Calculations on distorted-rutile niobium(IV) oxide (I4_1/a) (+0.5% biaxial strain parallel to (001)) with PBEsol (remark: without LO-TO splitting) yield a highest Γ-point phonon frequency of 739 cm⁻¹.

With r2SCAN, we obtain for strontium boride (Pm-3m) (under uniaxial strain of -2.25% in the [110] direction, other dimensions fixed) an elastic strain energy of 5.321 meV/atom and an axial stress under uniaxial loading (tensile positive) of -7.180 GPa.

With HSE06, we obtain for MgHg3S4 (C2/m) an E_f of -0.40 eV/atom.

In the lab, SnSe (Pnma) shows a smallest direct gap of 1.05 eV (orthorhombic layered Pmcn, 300 K, polarised white-light reflection/transmission). With r2SCANh, we obtain for alpha-stannous selenide (Pnma) a calculated Eg (direct) of 1.558 eV.

With HSE06, we obtain for La2Ni2SnSiAs2 (P4mm) an E_f of -0.90 eV/atom.

Calculations on Co8Fe4AlSi3 (Pm-3m) (+3% biaxial strain parallel to (001)) with LDA yield a magnetization M of 1.24 μB per atom.

With r2SCAN, we obtain for BaScP2O8 (P-3m1) a volume of 14.9 A^3/atom.

Calculations on Pt3Ga2 (P-3m1) with r2SCAN yield an E_f of -0.48 eV/atom.

Calculations on C5H14ClN3 (P2_1/c) (2 GPa) with HSE06+D3 yield a calculated band gap Eg of 5.86 eV.

Calculations on WMo3S7Se (P3m1) with r2SCAN+D3(BJ) yield an E_f of -1.01 eV/atom.

With rev-vdW-DF2+U, we obtain for Cs2CrClBr5 (I4mm) (+2.4% biaxial strain parallel to (001)) a magnetization M of 0.30 μB per atom.

Calculations on Co3Ru2 (P4/mmm) with PBEsol yield an elastic constant C13 of 210.0 GPa, an elastic constant C33 of 409.7 GPa, an elastic constant C44 of 221.7 GPa, a maximum atom-resolved spin moment of 1.702 μ_B, a ν_VRH of 0.255 and a vL (polycrystal) of 6.733 km s⁻¹.

Calculations on C11H8BrN3O (P-1) with LDA (remark: doubtful) yield an electron band mass of 3.17 m_e.

Calculations on Ti7Mo (P4/mmm) with HSE06 yield a calculated band gap Eg of 0.00 eV.

Calculations on Na3LaCl6 (R3) with PBEsol yield a calculated Eg (direct) of 4.921 eV.

Calculations on CSi5 (R32) (-1% biaxial strain parallel to (0001)) with PBEsol0 yield a calculated band gap Eg of 1.41 eV.

With r2SCAN+D3(BJ), we obtain for SnPt2STe4Se (Cm) (+1.5% shear strain between [001] and [010]) a N(E) within ~0.2 eV of EF of 0.156 states/eV per atom, an elastic strain energy of 0.199 meV/atom and a shear stress σs of 0.165 GPa.

Calculations on MoRh (P4/mmm) (-1.6% biaxial strain in the (001) plane) with LDA yield a N(E) within ~0.2 eV of EF of 0.553 states/eV per atom and an average band velocity magnitude at EF of 7.121 10⁵ m/s.

With HSE06, we obtain for NbSnPtTe6 (R3) (+1% biaxial strain in the (0001) plane) a calculated band gap Eg of 0.00 eV.

With r2SCAN+rVV10, we obtain for Bi4SSeTe4 (R3m) a volume of 32.4 A^3/atom.

Calculations on Zn2SnGeN4 (Pmn2_1) with PET-MAD-S 1.6 (machine-learned potential) yield a bulk modulus of 163 GPa.

Calculations on Ti2FeIr2CuGa2 (P-4m2) (-0.5% biaxial strain parallel to (001)) with MACE-MPA-0 (machine-learned potential) yield an elastic strain energy of 0.382 meV/atom and an average in-plane stress (tensile positive) of -0.875 GPa.

Calculations on BaRuO3 (P63mc) (-1.5% biaxial strain in the (10-10) plane) with PET-MAD-S 1.6 (machine-learned potential) yield an elastic strain energy of 4.360 meV/atom and an average in-plane stress (tensile positive) of -3.013 GPa.

Calculations on Mn2GeIn (P4/mmm) with PBEsol+SOC yield a N(E) within ~0.2 eV of EF of 0.607 states/eV per atom, a maximum atom-resolved spin moment of 1.934 μ_B and a maximum absolute local orbital moment of 0.024 μ_B.

With PBEsol, we obtain for RuCo4Al5 (Cmmm) (-1.6% biaxial strain parallel to (001)) a volume of 11.5 A^3/atom.

With r2SCAN+rVV10, we obtain for beta-KrF2 (P42/mnm) (remark: doubtful) an electron band mass of 1.09 m_e.

Calculations on strontium trisulfide (Aea2) (+2.4% biaxial strain parallel to (001)) with LDA yield a calculated band gap Eg of 0.93 eV.

Calculations on KSnH (P2_1/m) with PBEsol yield an E_f of -0.22 eV/atom.

With r2SCANh, we obtain for CN6O (Pnma) (at 4 GPa) an optical absorption threshold at 10 per micron of 4.547 eV, a reflectance at 589 nm of 11.66 %, a refractive index at 589 nm of 2.037, a k at 589 nm of 0.000, a refractive index at 193 nm of 1.750 and a k at 193 nm of 0.523.

With r2SCAN+D3(BJ), we obtain for S (P21/c) a shortest S nearest-neighbour distance of 1.974 Å and a maximum distance from S to its first-shell neighbors of 2.199 Å.

With PBEsol, we obtain for AuAg2Te2 (C2/m) a volume of 23.3 A^3/atom.

With r2SCAN, we obtain for RbMg4PAs2 (P4/mmm) an elastic constant C13 of 9.12 GPa, an elastic constant C33 of 45.20 GPa, an elastic constant C44 of 7.12 GPa, a ν_VRH of 0.254, a vL (polycrystal) of 4.288 km s⁻¹ and a transverse wave speed cT in a polycrystalline solid of 2.461 km s⁻¹.